First-principles data

Q: What does DFT (PBE) give for zinc-blende AlAs (F-43m) (at 4 GPa)?
A: The unit-cell parameter a is 5.632 Å, the mass density is 3.789 g/cc, the mean NN distance is 2.439 Å, the distance from arsenic to the closest atom in its first coordination shell is 2.439 Å, the d_max from As to its first coordination shell is 2.439 Å and the volume change is -5.162 %.
When AlAs (cubic, F-43m) at ambient pressure is measured, a = 5.631 Å. When AlAs (zincblende, F-43m) at ambient pressure is measured, the density is 3.76 g/cm³.

Q: What does DFT (PBE) give for TaNb2N3 (P-6m2)?
A: The E_form is -1.17 eV atom⁻¹.

Q: What does GW (G₀W₀@PBEsol) give for Hf2SnO6 (P-3m1) (at 10 GPa)?
A: The theoretical bandgap energy is 4.38 eV.

Q: What does DFT (LDA) give for orthorhombic Pt₃Rh₆TaTi₂ (Pmm2)?
A: The E_form is -0.76 eV atom⁻¹.

Task: estimate the PBE+SOC result for orthorhombic NbMo₂Ge₆ (C222) (remark: doubtful: it includes the strain energy of another functional's geometry).
Answer: E_form -0.18 eV atom⁻¹

Task: estimate the DFT (r2SCAN) result for monoclinic ordered Hf₀.₅Zr₀.₅Mo₂N₃ (C2/m).
Answer: atomic volume 10.9 Å^3/atom

Q: What does SevenNet-0 (machine-learned potential) give for orthorhombic Ti₃TaO₈ (C222)?
A: The Voigt–Reuss–Hill shear modulus is 39.80 GPa and the Hill Young's modulus E_H is 110.1 GPa.

Q: What does Stillinger-Weber (force field) give for tetragonal ordered Hg₀.₅Cd₀.₅Se₀.₅Te₀.₅ (I4̄m2)?
A: The Voigt–Reuss–Hill shear modulus is 19.98 GPa, the Hill Young's modulus E_H is 52.48 GPa, the highest phonon frequency at q = 0 for the cell used in the calculation is 234.2 1/cm, the E − E(Pmm2 ordering) is 0.450 meV per atom, the Hill-averaged Poisson ratio is 0.313 and the longitudinal wave speed c_L in a polycrystal is 3.239 km/s.

Q: What does DFT (PBE) give for trigonal Cs₃SbAsBr₉ (P3m1)?
A: The CBM effective mass is 0.44 m0.

Q: What does DFT (r2SCAN) give for hexagonal ZnSiN₂ (P6̄m2)?
A: The density of states N(E) averaged over approximately E_F ± 0.2 eV is 0.256 states/eV per atom and the Fermi velocity averaged over the Fermi surface is 5.130 10⁵ m/s.

Task: estimate the revTPSS result for pyrite-type AuSb₂.
Answer: theoretical bandgap energy 0.00 eV
Experiment gives it a band gap of 0 eV (a metal, no gap).

Q: What does DFT (LDA) give for a 2D slab of ordered In₀.₅Ga₀.₅Se (remark: without LO-TO splitting)?
A: The ω_max(Γ) is 273 1/cm.

Task: estimate the rigid-ion Morse (force field) result for monoclinic ordered Ge₀.₂₅Si₀.₇₅O₂ (C2) (-1% [010] uniaxial strain).
Answer: energy relative to the unstrained structure 0.182 meV per atom and uniaxial stress σ (positive in tension) -0.404 GPa

Task: estimate the rev-vdW-DF2 result for hexagonal Y₂MgC₂ (P6̄m2).
Answer: theoretical bandgap energy 0.00 eV

Task: estimate the PET-MAD-S 1.6 (machine-learned potential) result for orthorhombic Ta₂KAgS₆ (Cmmm) (remark: without LO-TO splitting).
Answer: ω_max(Γ) 465 1/cm

Q: What does DFT (PBEsol) give for hcp Cu (P6₃/mmc)?
A: The atomic volume is 11.5 Å^3/atom.
In experiments on Cu (Fm-3m), the volume is 11.58 Å³/atom (diffraction).

Q: What does PBE+D3(BJ) give for trigonal Te (P3₁21) (applied [11̄00]–[0001] shear of +1.5%)?
A: The energy relative to the unstrained structure is 1.122 meV per atom and the shearing stress is 0.762 GPa.

Task: estimate the DFT (PBE) result for TiMo3N2 (Imm2) (+1% biaxial strain in the (001) plane).
Answer: d_max from Mo to its first coordination shell 2.160 Å and (001) out-of-plane strain -0.755 %

Q: What does DFT (PBEsol) give for antiperovskite AlTi₃N (6 GPa)?
A: The unit-cell parameter a is 4.043 Å, the mass density is 4.638 g/cc, the mean NN distance is 2.189 Å, the distance from aluminum to the closest atom in its first coordination shell is 2.859 Å, the d_max from Al to its first coordination shell is 2.859 Å and the volume change is -3.187 %.
As measured, AlTi3N (cubic, Pm-3m) at ambient pressure has a = 4.112 Å.

Task: estimate the DFT (PBE) result for hexagonal CoTe (P6₃/mmc) (-1.5% biaxial strain parallel to (0001)).
Answer: atomic volume 17.2 Å^3/atom

Task: estimate the DFT (PBE) result for thortveitite-type V₂Cd₂O₇.
Answer: theoretical minimum vertical band gap 2.597 eV

Q: What does SevenNet-0 (machine-learned potential) give for BaCa2PbO (P4/mmm) (remark: without LO-TO splitting)?
A: The ω_max(Γ) is 260 1/cm.

Q: What does PET-MAD-S 1.6 (machine-learned potential) give for a sheet of ZrSnS2Se2 (+1.5% biaxial strain in its plane)?
A: The energy relative to the unstrained structure is 4.520 meV per atom and the average in-plane stress (tensile positive) is 1.151 N/m.

Q: What does DFT (PBEsol) give for a 2D slab of CdCaCl₄?
A: The mean NN distance is 2.652 Å, the z_max − z_min of the atomic positions is 2.880 Å, the unit-cell parameter a is 3.937 Å, the b lattice parameter is 6.777 Å and the mean distance between the cadmium site and the 6 closest atoms is 2.644 Å.